First-principles data

r2SCAN run on ordered TbGe₀.₅Si₀.₅ (Amm2, #38) finished: formation energy per atom = -0.94 eV/atom
r2SCAN run on Ga₂Y₄O₉ (P2₁/c, #14) finished: formation energy per atom = -3.28 eV/atom
r2SCAN run on ZrMn2 (P63/mmc) finished: formation energy per atom = -0.17 eV/atom [experiment: formation enthalpy = -66.6 kJ/mol (high-temperature drop calorimetry)]
r2SCAN+U run on La2CoGaO6 (R-3) finished: formation energy per atom = -2.80 eV/atom
HSE06+D3 run on α-titanium nitride bromide (Pmmn, #59) finished: formation energy per atom = -1.53 eV/atom
HSE06 run on ZnCa₂Te₂S (Cmc2₁, #36) finished: formation energy per atom = -1.48 eV/atom
r2SCAN run on InMnAgTe₃ (I4̄2d, #122) finished: formation energy per atom = -0.45 eV/atom
r2SCAN run on ScNiGa3 (Pnma) finished: formation energy per atom = -0.55 eV/atom
r2SCAN run on L10 CdPt finished: formation energy per atom = -0.42 eV/atom
r2SCAN run on Zr10In3Bi3 (P-62m) finished: formation energy per atom = -0.43 eV/atom
r2SCAN+U run on V₂FeAgO₇ (P1̄, #2) finished: formation energy per atom = -1.93 eV/atom
r2SCAN+rVV10 run on LuNiGa (Pnma) finished: formation energy per atom = -0.69 eV/atom
HSE06+D3 run on tin ditelluride (SnTe₂) (P3̄m1, #164) finished: formation energy per atom = -0.16 eV/atom
r2SCAN+rVV10 run on Mg2Cd2TeSe3 (C2) finished: formation energy per atom = -1.00 eV/atom
r2SCAN run on Sr2NiTaO6 (I4/m) finished: formation energy per atom = -2.75 eV/atom
r2SCAN run on rubidium oxalate (Rb₂C₂O₄) (Pbam, #55) finished: formation energy per atom = -1.66 eV/atom
r2SCAN run on Zr2TiN (P63/mmc) finished: formation energy per atom = -0.92 eV/atom
r2SCAN run on ordered Hf₀.₈₇₅Zr₀.₁₂₅O₂ (P1, #1) finished: formation energy per atom = -3.77 eV/atom
r2SCAN run on Sn₅Te₆ (R3̄m, #166) finished: formation energy per atom = -0.25 eV/atom
r2SCAN run on Co₅Si₂B (I4/mcm, #140) finished: formation energy per atom = -0.29 eV/atom
r2SCAN run on SnPO₄F (Pnma, #62) finished: formation energy per atom = -2.29 eV/atom
r2SCAN run on Mn₆TmSi₆ (P6/mmm, #191) finished: formation energy per atom = -0.42 eV/atom
r2SCAN+rVV10 run on Li2Sr3Bi3 (Cmcm) finished: formation energy per atom = -0.92 eV/atom
r2SCAN run on Ag4CuBr5 (R3m) finished: formation energy per atom = -0.39 eV/atom
r2SCAN+rVV10 run on BaCdBi2 (I4/mmm) finished: formation energy per atom = -0.67 eV/atom
r2SCAN+rVV10 run on HgBiAs (Cm) finished: formation energy per atom = 0.07 eV/atom
r2SCAN run on PtSrGe₂ (Immm, #71) finished: formation energy per atom = -0.76 eV/atom
r2SCAN run on Zr5Si3B (P63/mcm) finished: formation energy per atom = -0.87 eV/atom
r2SCAN run on SnZn₂S₄ (I4̄2m, #121) finished: formation energy per atom = -0.73 eV/atom
r2SCAN run on Rh₃Cr (Pm3̄m, #221) finished: formation energy per atom = -0.15 eV/atom
r2SCAN run on dimanganese arsenide (Mn₂As) (P4/nmm, #129) finished: formation energy per atom = -0.36 eV/atom
r2SCAN run on ordered Hf₀.₇₅Zr₀.₂₅O₂ (P1, #1) finished: formation energy per atom = -3.79 eV/atom